Calculated properties

| Compound | Space group | System | expt. | Method | Remark | Result |
|---|---|---|---|---|---|---|
| BaO6PbSn2(100) surface | No. 121 | film thickness 5.8 Å | - | GGA-PBE | - | average nearest-neighbor distance 2.117 Å; separation of the film's two opposite outermost atomic planes 4.828 Å; separation of the closest pair of atoms 1.943 Å |
| Al5Ga3PAs7 | Cm | - | - | r²SCAN | - | Ga8PAs7–Al8PAs7 mixing energy (Cm endmembers as reference) 3.917 meV per atom |
| CsKO2Tl2 | No. 2 | - | - | MACE-MPA-0+D3(BJ) (machine-learned potential) | - | formation enthalpy -1.09 eV atom⁻¹ |
| HgSbTe2(11-20) surface | No. 187 | film thickness 5.2 Å | - | LDA | doubtful | E_surf 0.26 J m-2 |
| BiGe2Sb3Se6Te2 | No. 8 | - | - | optB88-vdW | doubtful: it includes the strain energy of another functional's geometry | Ge2BiSb3Te8–Ge2BiSb3Se8 mixing energy (Cm endmembers as reference) -0.432 meV per atom |
| CCl4OSc4 | - | two-dimensional (2D) nanosheet | - | r²SCAN | - | vacuum work function 4.29 eV |
| ordered Sn0.125Si0.375Ge0.5 | No. 160 | neutral germanium monovacancy (V_{Ge}) (site 4 of 4), 32-atom supercell, referenced to the pure elements | - | GGA-PBE | - | defect formation enthalpy ΔHf 1.00 eV |
| AgTi | No. 129 | neutral interstitial carbon (C_{i}), 32-atom supercell, Ag-rich conditions | - | LDA | - | defect formation enthalpy ΔHf -0.24 eV |
| MoSSe | - | two-dimensional (2D) nanosheet | - | HSE | - | ionization potential (IP) 5.99 eV |
| θ-Al2Cu | - | - | volume = 14.96 Å³/atom (diffraction) | GGA-PBEsol | - | volume per atom 14.5 Å³/atom |
| FeMnTiV(110) surface | No. 99 | film thickness 4.1 Å | - | GGA-PBE | doubtful | vacuum work function 4.37 eV |
| cubic perovskite FeO3Sr | - | - | saturation moment per atom = 0.7 μB (in a saturating field, 4 K, pulsed-field magnetization along [111]) | r²SCAN | - | net magnetic moment μ 0.78 μB per atom |
| Cu6NiTi | No. 25 | - | - | GGA-PBEsol | - | DOS within ~0.4 eV of EF 0.688 states/eV per atom |
| tetragonal HfO2 | - | neutral interstitial hafnium (Hf_{i}), +2.25% biaxial (001) strain, 24-atom supercell, Hf-rich conditions | - | GGA-PBE | doubtful: it includes the strain energy of another functional's geometry | defect formation enthalpy ΔHf 5.26 eV |
| AlAs3Ga2InSb | No. 8 | - | - | LDA | doubtful: it includes the strain energy of another functional's geometry | formation enthalpy -0.26 eV atom⁻¹ |
| TlBiSeTe | R3m | - | - | LDA | - | lowest Γ-point phonon frequency excluding acoustic modes (imaginary reported as negative) 51.38 1/cm |